[optB86b-vdW+U] UNCl [P4/nmm]: largest local magnetic moment (spin contribution) = 1.999 μ_B
[DFT (r2SCAN)] CsVI₃(101̄0) surface [P6₃/mmc], t_film = 20.7 Å (remark: not the ground state): largest local magnetic moment (spin contribution) = 2.796 μ_B
[HISS] CrTi2NbN4 [R3m]: largest local magnetic moment (spin contribution) = 2.572 μ_B
[HSE03] RaMnSbF(100) surface [P4/nmm], t_film = 9.0 Å (remark: not the ground state): largest local magnetic moment (spin contribution) = 4.063 μ_B
[hybrid DFT (HSE06)] Ba₂MnB₂O₆ [C2/m] (remark: not the ground state): largest local magnetic moment (spin contribution) = 4.461 μ_B
[HSEsol] NaNpCO5 [Pmn21], (100) surface, 12.2 Å film: largest local magnetic moment (spin contribution) = 1.573 μ_B
[r²SCAN+D3(BJ)-ATM] BaIrSbO₆ [P312]: largest local magnetic moment (spin contribution) = 0.979 μ_B
[DFT (r2SCAN)] Sr3Fe3Si2NbO14 [P321] (remark: not the ground state): largest local magnetic moment (spin contribution) = 3.886 μ_B [lab value: ordered moment 3.87 μB (for Fe, 1.8 K, neutron powder diffraction)]
[DFT-LDA] Cu₂CrGaO₄ [C2/m]: largest local magnetic moment (spin contribution) = 2.924 μ_B
[mTASK] BaHo₂PdO₅ [P4/mbm]: largest local magnetic moment (spin contribution) = 3.902 μ_B
[DFT (r2SCAN)] double perovskite In₂MnNiO₆(010) surface, t_film = 8.0 Å: largest local magnetic moment (spin contribution) = 2.748 μ_B
[MVS] AgIn₄AlTe₈ [P4̄2m], bismuth substitutional on tellurium (Bi_Te) (next to 1 Ag and 2 In), 1/16 substitution: largest local magnetic moment (spin contribution) = 0.396 μ_B
[BEEF-vdW] Cu2MgZnP4O14 [C2]: largest local magnetic moment (spin contribution) = 0.667 μ_B
[OFR2] In₂MnZr₂S₆ [C2/m] (remark: not the ground state): largest local magnetic moment (spin contribution) = 4.295 μ_B
[optB88-vdW] inverse perovskite Ti₃InN, silicon substitutional on titanium (Si_Ti), 1/24 substitution: largest local magnetic moment (spin contribution) = 0.002 μ_B
[DFT (PBEsol)] UOS(100) surface [P4/nmm], t_film = 5.6 Å: largest local magnetic moment (spin contribution) = 1.817 μ_B